Calculated properties

- CdMg2O6Zn3 (P3m1), biaxially strained by -1.2% in the (11-20) plane: rev-vdW-DF2 calculated VBM–CBM gap 1.38 eV
- Li2NbO6Ta (R3), uniaxially strained by +1.6% along [0001]: mBJ calculated VBM–CBM gap 4.32 eV
- Se5TaV (Cmmm): DFT (LDA) calculated VBM–CBM gap 0.00 eV
- BC8 C, biaxially strained by +2.4% in the (110) plane: PBE0@PBE calculated VBM–CBM gap 4.36 eV [measured: unstrained C (diamond, Fd-3m): band gap = 5.4 eV (298 K)]
- RbBr (Fm-3m), on the lattice of RbCl: PBE+D3(BJ) calculated VBM–CBM gap 4.60 eV [measured: unstrained RbBr (Fm-3m): band gap = 7.2 eV]
- ordered CoGe0.625Si0.375 (R3), under 6 GPa: revPBE calculated VBM–CBM gap 0.00 eV
- pyrochlore La2O7Ti2 (Fd-3m): hybrid DFT (HSE06) calculated VBM–CBM gap 4.46 eV [measured: La2O7Ti2 (monoclinic perovskite, P21): band gap = 3.8 eV]
- LiS4Zr2 (C2/m), biaxially strained by -1.2% in the (100) plane: DFT-PBEsol calculated VBM–CBM gap 0.00 eV